Computed values

With HSE06+D3(BJ)-ATM, we obtain for the indium gallium oxide InGa3O6 (R3) a calculated E_g of 3.88 eV. When (In0.25Ga0.75)2O3 (alloy) is measured, the band gap is 4.55 eV (PLD film).

With DFT-PBE, we obtain for the sodium lithium sulfide NaLiS3 (Cmc2_1) a calculated E_g of 1.01 eV.

Calculations on CuS3Sc3Se2 (P-62m) with revPBE yield a calculated E_g of 1.39 eV.

With PBE0@PBE, we obtain for a (001)-oriented surface of AgAsO2 (C2) (t_film = 18.9 Å) a calculated E_g of 4.24 eV.

With HSE06@PBE, we obtain for Al2As2CsO7Rb (Imm2) a calculated E_g of 4.90 eV.

Calculations on the hafnium oxide HfO2 (P4_2/nmc) with MS2 yield a calculated E_g of 4.89 eV. In experiments on HfO2 (P21/c), the band gap is 5.9 eV.

With r2SCAN+rVV10, we obtain for a sheet of Sn2SeS3 (P-3m1) (2 layers) a calculated E_g of 1.46 eV.

With HSE06@PBE, we obtain for a (010)-oriented surface of mercury phosphide HgP4 (P2_1/c) (t_film = 10.4 Å) a calculated E_g of 1.06 eV.

With LAK, we obtain for zinc blende CSi a calculated E_g of 2.19 eV. Measurements on CSi (F-43m) find a band gap of 2.4 eV (3C, 300 K).

Calculations on a (110)-oriented surface of cesium rubidium platinum chloride CsRbPtCl6 (F-43m) (t_film = 3.7 Å) with HSE06@PBE yield a calculated E_g of 3.71 eV.

With HSE06@PBE, we obtain for a (100)-oriented surface of CaGeLi2O4 (I-42m) (t_film = 10.3 Å) a calculated E_g of 5.34 eV.

Calculations on a film with its surfaces parallel to the (11-20) planes of strontium germanide SrGe2 (film thickness ~8 Å) with DFT-PBEsol yield a calculated E_g of 0.00 eV.

With PBE0, we obtain for K3TeF (R-3m) a calculated E_g of 4.15 eV.

With DFT-PBE, we obtain for a (11-20)-oriented surface of Pb2SeTe (R-3m) (t_film = 4.4 Å) a calculated E_g of 1.28 eV. As measured, bulk PbSe0.5Te0.5 (alloy, Fm-3m) has a band gap of 0.3 eV (300 K, optical gap).

Calculations on the (001) surface of GeSiN2O (P21) (9.7 Å film) with RPBE yield a calculated E_g of 2.59 eV.

With optB88-vdW, we obtain for a (10-10)-oriented surface of CN2Zr3 (P-3m1) (t_film = 8.5 Å) a calculated E_g of 0.00 eV.

Calculations on a freestanding sheet of BiSbTe3 (R3m) (1-layer) with PBE0@PBE yield a calculated E_g of 1.77 eV.

Calculations on the (100) surface of Si3GeSn2 (Imm2) (4.1 Å film, hydrogen-capped) with HSE06@PBE yield a calculated E_g of 2.11 eV.

With DFT-PBEsol, we obtain for the strontium tantalum niobium oxide Sr3Ta2NbO9 (P-3m1) a calculated E_g of 0.00 eV.

Calculations on S5Sb4Se (Cm) with HSE06@PBE yield a calculated E_g of 0.35 eV.

With GLLB-SC, we obtain for Al2As2GaP (P3m1) a calculated E_g of 2.22 eV.

Calculations on a film with its surfaces parallel to the (0001) planes of Al (~12 Å thick, outermost Al replaced by Ge) with DFT (r2SCAN) yield a calculated E_g of 0.00 eV.

With DFT-PBE, we obtain for the (11-20) surface of Ti2GaAs3 (P-6m2) (3.6 Å film) a calculated E_g of 0.00 eV.

With DFT-PBE, we obtain for Pt2Rh intermetallic (P-3m1) a calculated E_g of 0.00 eV.

With DFT-PBEsol, we obtain for the zirconium titanium silicide ZrTiSi4 (P2/c) a calculated E_g of 0.00 eV.

With PW91, we obtain for CRe2SiY (Cmcm) a calculated E_g of 0.00 eV.

With DFT (LDA), we obtain for a (100)-oriented surface of Ge3Si2Sn (I-4m2) (6.1 Å thick hydrogen-passivated film) a calculated E_g of 1.09 eV.

Calculations on In4N3Sb (Pmm2) with DFT (LDA) yield a calculated E_g of 0.00 eV.

With PBE+U, we obtain for the cadmium manganese chloride CdMnCl4 (P2/m) a calculated E_g of 3.18 eV.

With DFT-PBE, we obtain for a (110)-oriented surface of tungsten molybdenum nitride WMoN (P2/m) (t_film = 9.9 Å) a calculated E_g of 0.00 eV.

Calculations on a (110)-oriented surface of zinc blende CHf (t_film = 10.7 Å) with revTPSS yield a calculated E_g of 0.26 eV.

Calculations on AsMg3P (Cmme) with hybrid DFT (HSE06) yield a calculated E_g of 1.12 eV.